Computed values

According to DFT (r2SCAN), CrRh2O6 (P42/mnm) has a volume of 10.1 Å³/atom. According to DFT (PBE), ZnP2O6 (C2/c) has a volume of 12.1 Å³/atom. When it is measured, the volume is 11.31 Å³/atom (diffraction). At the r2SCAN+U level, NiCo2O4 (P21/m) shows a volume of 10.3 Å³/atom. At the DFT (PBE) level, NaCaP (P4/nmm) shows a volume of 28.6 Å³/atom. At the DFT (PBE) level, Hf4Ni7Ga4 (P-43m) shows a volume of 14.7 Å³/atom. At the DFT (PBE) level, PtGeSe (Pca21) shows a volume of 19.0 Å³/atom. Experimentally, it has a volume of 18.24 Å³/atom (diffraction). According to r2SCAN+rVV10, fluorite-type SrBr2 has a volume of 33.1 Å³/atom. In experiments on SrBr2 (P4/n), the volume is 32.22 Å³/atom (diffraction). At the r2SCAN+D3 level, Rb2SbCl6 (P4/mmm) shows a volume of 28.5 Å³/atom. Experiment gives Rb2SbCl6 (Fm-3m) a volume of 28.96 Å³/atom (293 K, diffraction). According to r2SCAN+rVV10, Cs2LiScCl6 (R-3m) has a volume of 26.8 Å³/atom. Measurements on it find a volume of 27.66 Å³/atom (diffraction). At the DFT (r2SCAN) level, NdMnPt3B (P6/mmm) shows a volume of 16.4 Å³/atom. According to r2SCAN+U, Ba2PdUO6 (Fm-3m) has a volume of 15.5 Å³/atom. According to rev-vdW-DF2, CsAs4O6F (Amm2) has a volume of 19.3 Å³/atom.